Y₄As₃N in Pm3̄m, No. 221 by r²SCAN => frequency of the highest optical mode at Γ in the computed cell 238.0 cm-1
SrCu in R3̄m, No. 166, uniaxial strain ε = -2% along [0001] by GGA-PBEsol => mean atomic volume 29.4 Å³ per atom
Pd₂AgGa in P4/mmm, No. 123 by HSE => mean atomic volume 15.3 Å³ per atom
NbRh₇ in Fm3̄m, No. 225 by GFN1-xTB (tight binding) => mean atomic volume 14.0 Å³ per atom
GePb9 in R3m by GGA-PBEsol (remark: without LO-TO splitting) => highest Γ-point phonon frequency 159 cm-1
HfMo₂C₂N in P3m1, No. 156 by r2SCAN-L => density of states within about 0.2 eV of the Fermi energy 0.340 states/eV per atom
InAlN₂ in R3̄m, No. 166, at 10 GPa by SevenNet-0 (machine-learned potential) => mean atomic volume 10.1 Å³ per atom
Al₄PN₂Sb in P4̄m2, No. 115 by HSE => calculated bandgap 0.00 eV
Sc3InBi2O4 in Amm2 by HSE => mean atomic volume 17.8 Å³ per atom
Sr₂AgMg in Amm2, No. 38 by HSE => lowest optical-branch frequency at the BZ center (negative for an imaginary mode) 70.62 cm-1
BaMgAg₂Si in I4̄m2, No. 119 by r²SCAN => theoretical density 5.658 g cm⁻³, mean nearest-neighbor separation 2.850 angstrom, a 4.545 angstrom, lattice constant c 11.52 angstrom, mean distance between the silicon site and the 4 closest atoms 2.680 angstrom
Y₂ZrO₅ in Cmcm, No. 63 by SevenNet-0 (machine-learned potential) => E_f -3.41 eV atom⁻¹
Tl₂CdZnF₆ in P4/mmm, No. 123, -1.2% (001) biaxial strain by HSE => calculated bandgap 5.18 eV
SrLaAg₂Sn₂ in P3̄m1, No. 164 by vdW-DF-cx (remark: without LO-TO splitting) => highest Γ-point phonon frequency 168 cm-1
Ta₃V₂ in I4/mmm, No. 139 by HSE => calculated bandgap 0.00 eV
Ti3Ge in I4/mmm by WC => mean atomic volume 15.7 Å³ per atom
KCd₂InSe₄ in I4̄2m, No. 121, +3% (001) biaxial strain by MACE-MPA-0 (machine-learned potential) (remark: doubtful: it relaxed to a cell whose proportions differ from the given one's by over 8%) => mean atomic volume 32.0 Å³ per atom
Ca₃Ag₂Al in P4/mmm, No. 123 by r²SCAN => ρ_0λ along c 19.16 10⁻¹⁶ Ω m²
MgCd₂Se₃ in Cc, No. 9 by optB88-vdW (remark: doubtful: it includes the strain energy of another functional's geometry) => ΔE_mix vs. F4̄3m CdSe and F4̄3m MgSe 1.806 meV per atom
KInO₂ in P6₃/mmc, No. 194 by N12 => lowest optical-branch frequency at the BZ center (negative for an imaginary mode) 57.69 cm-1, average ε_∞ 3.706, mean long-wavelength refractive index 1.925, birefringence (n_e − n_o) -0.175
YZrSb in P4/nmm by HSE12s => mean atomic volume 25.3 Å³ per atom
Sc2ZrTiAg8 in I4/mmm by DFT-LDA (remark: doubtful: it includes the strain energy of another functional's geometry) => E_f -0.19 eV atom⁻¹
wurtzite mercury telluride in P6₃mc, No. 186 by GGA-PBEsol => mean atomic volume 34.5 Å³ per atom; vs lab value: HgTe (F-43m): volume = 33.85 Å³/atom (diffraction)
ferroelectric lithium tantalate, +0.8% (101̄0) biaxial strain by r²SCAN => lattice constant c 13.91 angstrom, theoretical density 7.367 g cm⁻³, mean nearest-neighbor separation 1.937 angstrom, distance from oxygen to the closest atom in its first coordination shell 1.907 angstrom, d_max from O to its first coordination shell 2.294 angstrom, ε_zz (z normal to the (101̄0) plane) -0.443 %; vs lab value: unstrained LiTaO3 (3m, R3c): density = 7.45 g/cm³ (single crystal); unstrained LiTaO3 (rhombohedral perovskite, R3c): a = 5.153, c = 13.78 Å
Sr4As in Pm-3m, on the lattice of Ba4As by HISS+SOC (remark: doubtful: the average over energy may be far from the value at the Fermi level itself, and can even change the other way) => density of states within about 0.2 eV of the Fermi energy 1.074 states/eV per atom
Sc₂NbZn in P4/mmm, No. 123, -3.6% (100) biaxial strain by HSE => mean atomic volume 18.9 Å³ per atom
Cs₃RbLi₂P₂ in Pm, No. 6 by r²SCAN => lowest optical-branch frequency at the BZ center (negative for an imaginary mode) 37.05 cm-1, average ε_∞ 5.452, mean long-wavelength refractive index 2.335
MgPtPdGe in Pmmm, No. 47 by PBEsol+DMFT => highest long-lived on-site d-electron moment in the paramagnetic (PM) phase 0.011 μ_B, largest instantaneous d-shell magnetic moment 0.633 μ_B, quasiparticle mass enhancement 1.006
SrZn₂SiAs in I4mm, No. 107 by r²SCAN => ρ_0λ along c 9.562 10⁻¹⁶ Ω m²
ruthenium (Ru), uniaxial strain ε = +1.5% along [0001] by DFT-LDA (remark: without LO-TO splitting) => highest Γ-point phonon frequency 249 cm-1
BeHg₃Te₂S₂ in Cmm2, No. 35 by HSE => calculated bandgap 0.77 eV
Mg₆La₄CuAg in Fmm2, No. 42 by r²SCAN => E_f -0.10 eV atom⁻¹